[r2SCAN+rVV10] hexagonal Ca5As3 (P63/mcm, no. 193), (0001) face: WF = 1.9 eV
[DFT (r2SCAN)] LuAlF6 (R-3), (01-12) surface: ionization potential = 9.8 eV
[the study of adsorption in HSE06 (starting from r2SCAN's structures)] monoclinic OsIr5Ni10Te32 (C2/m, no. 12), (001) face: HSE06-calculated hydrogen adsorption energy ΔE_H = -0.40 eV, HSE06-calculated sulfur adsorption energy ΔE_S = 0.48 eV, E_ads(H) − E_ads(S) (HSE06) = -0.88 eV
[DFT (PBEsol)] orthorhombic NiWB (Pnma, no. 62), (210) face, NSP calculation: specific surface energy = 3.2 J m⁻²
[hybrid DFT (HSE06)] trigonal TiGe3O8 (P3121, no. 152), neutral vacancy on the oxygen sublattice (V_O), in the oxygen-rich limit: E_form = 3.2 eV
[DFT (r2SCAN)] La2GaN2 (P4/nmm): D_calc = 6.82 g/cm3, E_compound − E_competing phases = 60 meV/atom, cohesive energy of the solid = 5.32 eV atom⁻¹, N(EF) = 0.25 per eV per atom
[hybrid DFT (HSE06)] Sc6IrO12 (R-3): theoretical energy band gap = 2.0 eV
[DFT (r2SCAN)] monoclinic LiGeO2F (Pm, no. 6): net magnetic moment μ = 0.0 μ_B/atom
[DFT (r2SCAN)] cubic SnGaRuLi (F-43m, no. 216): average volume per atom = 15 Å³ per atom
[DFT (r2SCAN)] orthorhombic WTa2Na2S6 (Cmc21, no. 36): D_calc = 6.30 g/cm3, E_compound − E_competing phases = 5 meV/atom, cohesive energy of the solid = 5.23 eV atom⁻¹
[DFT (r2SCAN)] triclinic WTi5Zr3AlO20 (P-1, no. 2): formation energy per atom = -3.3 eV atom⁻¹
[DFT (r2SCAN)] epsilon-Fe2N-type ditungsten carbide: formation energy per atom = 0.0 eV atom⁻¹; vs experiment: W2C (P-3m1): formation enthalpy -26.4 kJ/mol (298 K)
[DFT (r2SCAN)] Zn2GaF7 (P-1): net magnetic moment μ = 0.0 μ_B/atom
[DFT (r2SCAN)] monoclinic B7N5 (C2/m, no. 12): bulk modulus B0 = 98 GPa
[DFT (r2SCAN)] cubic V2Hf4O (Fd-3m, no. 227): average volume per atom = 17 Å³ per atom
[r2SCAN+rVV10] 2H-tin disulfide (P-3m1, no. 164): net magnetic moment μ = 0.0 μ_B/atom
[SCAN] tetragonal LaBa24O25 (I4/m, no. 87): average volume per atom = 21 Å³ per atom
[DFT (r2SCAN)] Sc3AlO6 (R-3), (11-23) surface: specific surface energy = 1.5 J m⁻²
[DFT (r2SCAN)] hexagonal Pt5Ba (P6/mmm, no. 191), (11-21) face: specific surface energy = 1.5 J m⁻²
[G₀W₀@r2SCAN (with r2SCAN's spin-orbit coupling added)] hexagonal HfBe2N2 (P63/mmc, no. 194): theoretical G0W0+SOC direct band gap = 2.42 eV, theoretical G0W0+SOC direct–fundamental gap difference = 1.02 eV
[r2SCAN+rVV10] rhombohedral La2K2S3 (R-3m, no. 166): net magnetic moment μ = 0.0 μ_B/atom
[a Pourbaix diagram (r2SCAN, with tabulated energies of ions and oxides)] rhombohedral BeTa3B5 (R32, no. 155), pH: 7: aqueous decomposition free energy ΔG_pbx at 1.23 V and pH 7 = 6.98 eV atom⁻¹, atomic fraction lost to dissolution or gas evolution at pH 7 and 1.23 V (excluding O and H) = 50 %, volume ratio of oxygen-containing solid products to the parent phase at pH 7 and 1.23 V = 2.0
[r2SCAN+rVV10] trigonal BiSr4LiTe3 (P-3m1, no. 164), neutral vacancy on the tellurium sublattice (V_Te), in the tellurium-rich limit: E_form = 4.7 eV
[DFT (r2SCAN)] Mn2Co2Al (I4/mmm): bulk modulus B0 = 135 GPa
[DFT (r2SCAN)] trigonal barium zincate (P3121, no. 152): G = 36 GPa, tensile modulus = 96 GPa
[DFT (PBEsol)] IrPd2Al2Sb (P4/nmm): formation energy per atom = -0.7 eV atom⁻¹
[DFT (r2SCAN)] Sc2GaTe (I41/amd): D_calc = 5.28 g/cm3, E_compound − E_competing phases = 7 meV/atom, cohesive energy of the solid = 4.31 eV atom⁻¹, N(EF) = 0.67 per eV per atom
[r2SCAN+rVV10] tetragonal Zr6KTe2 (I4/mmm, no. 139): bulk modulus B0 = 65 GPa
[DFT (r2SCAN)] orthorhombic PdSrSe (Cmcm, no. 63): net magnetic moment μ = 0.0 μ_B/atom
[hybrid DFT (HSE06)] monoclinic Mn15NaSe15At (C2, no. 5): formation energy per atom = -1.0 eV atom⁻¹
[DFT (r2SCAN)] cubic Ir5Ni24 (I-43m, no. 217), (110) face: WF = 4.8 eV
[r2SCAN+rVV10] trigonal PtBa3Se (P3m1, no. 156), (0001) face: specific surface energy = 0.3 J m⁻²